First-principles data

Calculations on B11 ZrAg (at 9 GPa) with DFT-PBEsol yield a density of states within about 0.2 eV of the Fermi level of 0.528 states/eV per atom, a mean Fermi velocity of 5.265 10⁵ m/s, a Drude plasma energy (mean over directions) of 4.858 eV, a Drude plasma energy (in the basal plane) of 4.974 eV, a Drude plasma energy (along c) of 4.616 eV and a resistivity times mean free path, ρλ (mean over directions) of 12.01 10⁻¹⁶ Ω m². Experiment gives unstrained Mg (P63/mmc) a density of 1.74 g/cm³ (cast). Experiment gives unstrained Mg (hcp, P63/mmc) a = 3.209, c = 5.209 Å (300 K). With DFT-PBEsol, we obtain for α-magnesium (-3% isotropic strain within the (0001) plane) a lattice constant a of 3.086 Å, a lattice constant c of 5.309 Å, a density of 1.843 g/cm³, a mean distance to the nearest neighbour of 3.086 Å, a shortest distance from Mg to its first shell of neighbours of 3.086 Å and a longest distance from Mg to its first shell of neighbours of 3.197 Å. With GW (G₀W₀@PBEsol), we obtain for ordered Ga0.5Al0.5Sb in P-4m2 (at 6 GPa) a calculated smallest direct gap of 1.314 eV. With MACE-MPA-0 (machine-learned potential), we obtain for ZrTaCN in P4/mmm a lowest optical phonon at the zone centre (negative if imaginary) of 125.7 cm⁻¹. With DFT-r2SCAN, we obtain for blue gold (AuIn2) (-1% isotropic strain within the (001) plane) (remark: doubtful) an energy relative to the unstrained cell of 0.854 meV/atom. Calculations on ordered Si0.5Ge0.5O2 in I41md with DFT-PBEsol yield a bulk modulus of 257 GPa. Calculations on YP6 in Pm-3m with PET-OMat-S (machine-learned potential) yield a volume of 26 Å³/atom. With SCAN, we obtain for RuCoSi2 in P4/mmm a volume of 11 Å³/atom. With DFT-PBE, we obtain for LuVS4 in I41/amd a hole mass (harmonic mean over directions) of 1.154 m_e. Calculations on Ru2CuNi in P3m1 (on the lattice of Ru2IrNi) with DFT-PBEsol yield a resistivity times mean free path, ρλ (in the basal plane) of 6.567 10⁻¹⁶ Ω m² and a resistivity times mean free path, ρλ (along c) of 9.598 10⁻¹⁶ Ω m². Calculations on InAl2N3 in P-3m1 with DFT-PBEsol (remark: without LO-TO splitting) yield a highest zone-center phonon of 701 cm-1. With DFT-PBEsol, we obtain for CaBe2P2 in P-3m1 a formation energy of -0.8 eV/atom. With DFT-PBE, we obtain for antiperovskite Ni3CdN a density of states within about 0.2 eV of the Fermi level of 0.633 states/eV per atom. With DFT-r2SCAN, we obtain for zirconium in Fm-3m a density of states within about 0.2 eV of the Fermi level of 1.415 states/eV per atom, a mean Fermi velocity of 4.973 10⁵ m/s, a Drude plasma energy (mean over directions) of 6.532 eV and a resistivity times mean free path, ρλ (mean over directions) of 6.182 10⁻¹⁶ Ω m². Calculations on VW in Pm-3m with DFT (LDA) yield a density of states within about 0.4 eV of the Fermi level of 0.719 states/eV per atom and a highest zone-centre vibration of the computed cell of 299.1 cm⁻¹. Experimentally, unstrained BAs (F-43m) has a volume of 13.63 Å³/atom (diffraction). Calculations on cubic boron arsenide in F-43m (-2.4% isotropic strain within the (111) plane) with PET-OMAD-S (machine-learned potential) yield a volume of 13 Å³/atom. Measurements on unstrained RuO2 (P42/mnm) find a volume of 10.46 Å³/atom (diffraction). With PET-OMat-S (machine-learned potential), we obtain for RuO2 in P42/mnm (+0.5% uniaxial strain along [110]) a volume of 11 Å³/atom. With DFT-PBEsol, we obtain for half-Heusler titanium cobalt antimonide in F-43m (at 8 GPa) a volume of 16 Å³/atom. Measurements on unstrained ZnSe (F-43m) find a volume of 22.55 Å³/atom (diffraction). With DFT-r2SCAN, we obtain for zinc selenide (-1% isotropic strain within the (001) plane) a volume of 23 Å³/atom. Calculations on Li2CuSb in F-43m (+2% uniaxial deformation along [111]) with DFT-PBEsol yield a lattice constant a of 6.288 Å, a density of 5.323 g/cm³, a mean distance to the nearest neighbour of 2.707 Å, a shortest distance from Cu to its first shell of neighbours of 2.706 Å, a longest distance from Cu to its first shell of neighbours of 2.774 Å and a mean transverse strain of -0.188 %. With DFT-PBEsol, we obtain for SrGaGeH in P3m1 (+2% isotropic strain within the (0001) plane) an elastic Debye temperature of 343.9 K. With RPBE, we obtain for rock salt magnesium sulfide in Fm-3m (-1% isotropic strain within the (001) plane) an electron effective mass of 0.35 m_e. With DFT-r2SCAN, we obtain for MoCu in P4/mmm a density of states within about 0.2 eV of the Fermi level of 0.656 states/eV per atom, a mean Fermi velocity of 5.774 10⁵ m/s, a Drude plasma energy (mean over directions) of 7.639 eV, a Drude plasma energy (in the basal plane) of 8.758 eV, a Drude plasma energy (along c) of 4.652 eV and a resistivity times mean free path, ρλ (mean over directions) of 6.178 10⁻¹⁶ Ω m². As measured, In0.5Ga0.5N (alloy, wurtzite, P63mc) has a band gap of 1.75 eV (film, 295 K, optical absorption). Calculations on ordered In0.5Ga0.5N in P-4m2 with DFT-HSE06 yield a calculated smallest direct gap of 1.441 eV.